Formula; Space group; Case; Functional; Remark; Result; experiment
ordered In0.5Ga0.5P0.5Sb0.5; R3m; -1.5% biaxial strain in the (0001) plane; PBEsol; -; "lattice constant a 4.175 Å; lattice constant c 20.90 Å; density 5.324 g/cm³; mean distance to the nearest neighbour 2.462 Å; shortest distance from Ga to its first shell of neighbours 2.350 Å; longest distance from Ga to its first shell of neighbours 2.594 Å"; -
ScGaAs2; P3m1; at 4 GPa; GW (G0W0 from PBEsol); -; calculated smallest direct gap 1.609 eV; -
Ge1 N4 Sn2; Pm; -; r²SCAN; doubtful; hole mass (harmonic mean over directions) 2.034 m_e; -
Ag2 Pd1 Sn1; Pm; -0.8% uniaxial strain along [100]; PBE; -; "longest distance from Ag to its first shell of neighbours 3.119 Å; mean transverse strain 0.292 %"; -
ordered ZrPCl0.5Br0.5; -; 2D slab; PBEsol; doubtful; ionization energy 4.08 eV; -
ordered MoSe1.5Te0.5; P3m1; +0.75% biaxial strain in the (0001) plane; PBE+D3(BJ); -; "lattice constant a 3.356 Å; lattice constant c 12.93 Å; density 7.327 g/cm³; mean distance to the nearest neighbour 2.566 Å; shortest distance from Mo to its first shell of neighbours 2.532 Å; longest distance from Mo to its first shell of neighbours 2.706 Å"; -
rock-salt TiN; Fm-3m; +1% biaxial strain in the (110) plane; PBEsol; -; volume 9.4 Å³ per atom; unstrained TiN (Fm-3m): volume 9.49 Å³/atom (diffraction)
Cu4 Pt1; Immm; -; EAM (force field); doubtful: it relaxed to a cell whose proportions differ from the given one's by over 8%; volume 11.9 Å³ per atom; -
antifluorite K2Se; Fm-3m; -; PBEsol; -; calculated band gap 2.10 eV; -
Hg1 Se1 Sn1 Te1; R3m; -; rVV10; -; volume 28.9 Å³ per atom; -
ordered Ga0.25Al0.75Sb; P-4m2; -; LDA; -; "lattice constant a 4.323 Å; lattice constant c 12.22 Å; density 4.636 g/cm³; mean distance to the nearest neighbour 2.645 Å"; -
O3 Sc1 Y1; R32; -; HSEsol; -; calculated smallest direct gap 6.148 eV; -